Calculations on InNbO4 (P2/c) (+1.6% uniaxial strain along [100]) with WC yield a calculated min. direct gap of 3.235 eV.

With HSE06, we obtain for Ca$_3$SeTe$_2$ (P$\bar{3}$m1) an incompressibility of 43 GPa.

Calculations on Sn$_4$HgSe$_5$ (I4/m) with HSE06 yield a calculated bandgap of 0.00 eV.

Experiment gives unstrained TiCo2Sn (Fm-3m) a saturation moment per atom of 0.48 μB. With PBEsol+SOC, we obtain for TiCo$_2$Sn (P4/mmm) (+1% biaxial strain in the (001) plane) a magnetic moment of 0.41 Bohr magnetons per atom.